At the DFT-r2SCAN level, the cesium gallium chloride CsGaCl$_3$ [Pm$\bar{3}$m] (starting from the P1 structure) shows a density of states within about 0.2 eV of the Fermi level of 0.165 states/eV per atom, a shear modulus (Hill average) of 16.27 GPa, a Young's modulus (Hill average) of 42.25 GPa, an elastic constant C11 of 53.33 GPa, an elastic constant C12 of 25.66 GPa and an elastic constant C44 of 18.13 GPa.
According to DFT-HSE06, wurtzite-stannite Cu$_2$CdSiS$_4$ has a longest distance from S to its first shell of neighbours of 2.565 Å.
At the DFT-r2SCAN level, Ta2CoIrGe2 [Pmc21] (+2.4% biaxial strain in the (100) plane) (remark: doubtful: the average over energy may be far from the value at the Fermi level itself, and can even change the other way) shows a density of states within about 0.4 eV of the Fermi level of 0.384 states/eV per atom.
According to PBEsol+SOC, Heusler FeCo2Ge [Fm-3m] has a net moment of 1.34 μB per atom. Experiment gives it a saturation moment per atom of 1.385 μB (full-Heusler).